First-principles data

BaNiS2 in P4/nmm, tetragonal, +2% [110] uniaxial strain, lateral dimensions fixed by PBEsol -> mean distance to the nearest neighbour 2.482 Å, shortest distance from Ba to its first shell of neighbours 3.092 Å, longest distance from Ba to its first shell of neighbours 3.651 Å
CuGaCl4 in P2/m, monoclinic by PBE+D3(BJ) -> shear modulus (Hill average) 9.19 GPa, Young's modulus (Hill average) 24.48 GPa, Poisson's ratio (Hill average) 0.332
PbTiCl6 in R3, rhombohedral, biaxial ε∥ = +1%, (0001) plane by rev-vdW-DF2 (remark: doubtful) -> lattice constant c 16.40 Å
W2MoO9 in Cmmm, orthorhombic, biaxial ε∥ = +3%, (001) plane by PBEsol (remark: doubtful: the gap is so narrow that the bands may be inverted) -> hole mass (harmonic mean over directions) 1.915 m_e
Cs2AgInCl6 double perovskite in Fm-3m by PET-MAD-S 1.6+D3(BJ) (machine-learned potential) -> volume 28.6 Å³ per atom [experiment: volume 28.68 Å³/atom (213 K, diffraction)]
TaW3Mo3 in Cm, monoclinic, biaxial ε∥ = -0.5%, (001) plane by PBE -> longest distance from Mo to its first shell of neighbours 3.231 Å, strain normal to the (001) plane 0.454 %
ordered Si0.5Ge2.5N4 in Pm, monoclinic by r2SCAN (remark: doubtful) -> hole mass (harmonic mean over directions) 6.425 m_e
Zn3SO2 in Cmc21, orthorhombic, biaxial ε∥ = +1.5%, (001) plane by HSE06@PBE (remark: doubtful: the step to a band edge, which was taken from another method's bands, may not hold here) -> theoretical band gap 2.58 eV
TiSnSe4 in P3m1 by LDA -> volume 22.5 Å³ per atom
YPb2TaO6 in P4/mmm, tetragonal, under an applied pressure of 12 GPa by PBE -> lattice constant a 4.115 Å, lattice constant c 8.225 Å, density 9.300 g/cm³, mean distance to the nearest neighbour 2.159 Å
PbGe3Se4 in Pm by r2SCAN -> hole mass (harmonic mean over directions) 0.483 m_e
ordered GaSb0.5As0.5 in R3m, rhombohedral by PBEsol -> volume 25.6 Å³ per atom
ordered Hf0.25Zr0.75O2 in P-4m2, tetragonal, uniaxial strain ∥ [001]: +1.2% by PBE -> lattice constant a 3.612 Å, lattice constant c 10.68 Å, density 6.916 g/cm³, mean distance to the nearest neighbour 2.072 Å, shortest distance from O to its first shell of neighbours 2.068 Å, longest distance from O to its first shell of neighbours 2.074 Å
Sc2Ti2O7 in C2/m, +1.5% uniaxial strain along [100], other dimensions held by r2SCAN (remark: doubtful) -> hole mass (harmonic mean over directions) 1.440 m_e
CaCdZn2O4 in Amm2, orthorhombic, biaxial ε∥ = -1.5%, (010) plane by r2SCAN -> hole mass (harmonic mean over directions) 0.758 m_e
zinc-blende GaAs in F-43m, +1.5% shear strain between [110] and [001] by PBEsol -> mean distance to the nearest neighbour 2.443 Å, shortest distance from As to its first shell of neighbours 2.443 Å, longest distance from As to its first shell of neighbours 2.459 Å